Calculated properties

MACE-MPA-0+D3(BJ) (machine-learned potential) gives InGaP2 (indium gallium phosphide) [P3m1] (-3% biaxial strain parallel to (0001)) a volume per atom of 22.1 Å^3/atom. PBE predicts that chalcopyrite magnesium silicon arsenide has a lowest optical-branch frequency at the BZ center (negative for an imaginary mode) of 76.25 cm⁻¹. When NaCl (Fm-3m) is measured, the band gap is 8.5 eV (rock-salt, approximate). GW (G₀W₀@PBE) predicts that rock-salt NaCl [Fm-3m] has a theoretical energy band gap of 8.18 eV. When unstrained BAs (F-43m) is measured, the volume is 13.63 Å³/atom (diffraction). PBE gives w-boron arsenide (-1% biaxial strain parallel to (0001)) a volume per atom of 13.7 Å^3/atom. PBE predicts that AgCuZrS3 [Cmcm] has a ρ_calc of 5.289 g/cm3, a mean nearest-neighbor separation of 2.450 Å, a unit cell dimension a of 3.672 Å, a lattice parameter b of 12.47 Å, a c of 9.838 Å and an avg. NN distance at the Ag site (13 neighbors) of 3.196 Å. PBE gives CaPd2As2 [I4/mmm] (+2% biaxial strain in the (001) plane) a volume per atom of 20.0 Å^3/atom. In the lab, unstrained La2C3 (I-43d) shows a volume of 17.14 Å³/atom (diffraction). PBE gives La2C3 [I-43d] (-1.6% biaxial strain in the (001) plane) a volume per atom of 16.8 Å^3/atom. PBE predicts that GeSiO4 [Fmmm] (under an applied pressure of 12 GPa) (remark: doubtful) has a harmonic average of the effective mass of holes over crystal directions of 1.870 m₀. As measured, NbO2 (I41/a) has a formation enthalpy of -799.3 kJ/mol (298 K). PBEsol predicts that niobium dioxide [Fm-3m] has a ΔE_f of -2.47 eV per atom. PBE predicts that Sn3SiO8 [Cmmm] (+1% biaxial strain parallel to (100)) has a maximum distance from O to its first-shell neighbors of 2.068 Å and a strain perpendicular to the (100) plane of -0.416 %. r2SCAN predicts that Sn2Si3CGe4 [Imm2] has a volume per atom of 21.4 Å^3/atom. PBEsol gives Ge3Si [P6_3mc] (remark: without LO-TO splitting) a highest Γ-point phonon frequency of 398 cm⁻¹.